DFT results

tetragonal Fr2NaGaClF5 (I4mm) by GGA-PBEsol -> theoretical band gap 4.13 eV
tetragonal AgGa3As2Te2 (P-4m2), in the AgAl3As2Te2 lattice by B3PW91 -> theoretical band gap 0.94 eV
monoclinic calcium metavanadate (C2/m), under uniaxial strain of -0.5% in the [001] direction by TPSSh -> theoretical band gap 3.90 eV
tetragonal ordered Cs0.5Rb0.5CaSb (P4mm) by LDA -> theoretical band gap 1.53 eV
monoclinic Cu2CdPbS2Se2 (C2), under +2.4% shear between [010] and [100] by LDA -> theoretical band gap 0.00 eV
rhombohedral Ba2SrB2O6 (R-3m) by HSE -> theoretical band gap 5.21 eV
orthorhombic Li3Zr3Pd2PtGa3 (Imm2) by evGW0@r²SCAN -> theoretical band gap 1.37 eV
monoclinic ordered In0.5Ga0.25Al0.25P0.75Sb0.25 (Cm), under biaxial strain of +1% in the (001) plane by LDA -> theoretical band gap 0.21 eV
Ba2GaSi (Amm2) by vdW-DF2 -> theoretical band gap 0.00 eV
ZrO2 (P42/nmc), +1.5% shear strain between [100] and [001] by PBEsol0 -> theoretical band gap 6.41 eV; vs experimental value: unstrained ZrO2 (tetragonal, P42/nmc): band gap 5.8 eV
Ti3Mo3Ge2Si (P-62m), -1% uniaxial strain along [0001] by LAK -> theoretical band gap 0.00 eV
rutile ruthenium dioxide, under uniaxial strain of +1.5% in the [100] direction by AM05 -> theoretical band gap 0.00 eV; vs experimental value: unstrained RuO2 (P42/mnm): band gap 0 eV (a metal, no gap)
CdHgZn3Se5 (Imm2) by AM05 -> theoretical band gap 0.46 eV
orthorhombic MgYZn2In (F222) by GGA-PBEsol -> theoretical band gap 0.00 eV
hexagonal CaAuSi2 (P6_3/mmc) by AM05 -> theoretical band gap 0.00 eV
In4AlN5 (I-4m2) by evGW@r²SCAN -> theoretical band gap 0.71 eV
orthorhombic Mg2ZrO4 (Pbam), in the Mg2TiO4 lattice by BLYP -> theoretical band gap 3.72 eV
triclinic AlIn3N2PAs (P1) by AM05 (remark: doubtful: the gap is so narrow that the bands may be crossed or inverted) -> theoretical band gap 0.13 eV
trigonal BaPtSO6 (P312) by DD-r²SCANH -> theoretical band gap 4.67 eV
half-Heusler MgPdSb (F-43m) by r²SCAN -> theoretical band gap 0.00 eV
tetragonal Nb3Se2 (I4/mmm) by rVV10 -> theoretical band gap 0.00 eV
tetragonal HfV3P2 (I4mm), under biaxial strain of -1.5% in the (110) plane by HSE -> theoretical band gap 0.00 eV
hexagonal NaAgTe (P6_3/mmc) by HSE -> theoretical band gap 1.15 eV
rhombohedral ordered Cd0.8Hg0.2S0.6Te0.4 (R3m), under +4.5% shear between [11-20] and [1-100] by HISS -> theoretical band gap 0.52 eV
Te2Se (P63mc) by rVV10 -> theoretical band gap 0.23 eV
rhombohedral Ag2Ni3As (R-3m) by GGA-PBEsol -> theoretical band gap 0.00 eV
ScInCu2O4 (P-3m1), 1 + 1 superlattice by HSE -> theoretical band gap 2.10 eV
Lu3ScS3O4 (Amm2) by optB86b-vdW -> theoretical band gap 1.98 eV
rhombohedral ordered Ga0.375Al0.625As0.5Sb0.5 (R3m) by PBEsol+D3(BJ) -> theoretical band gap 0.00 eV
tetragonal BaGa2 (I4_1/amd) by HSE -> theoretical band gap 0.00 eV
tetragonal Ti5Mo4Al (P4/mmm) by LDA -> theoretical band gap 0.00 eV
Ti4WRu3 (I4/mmm) by GGA-PBEsol -> theoretical band gap 0.00 eV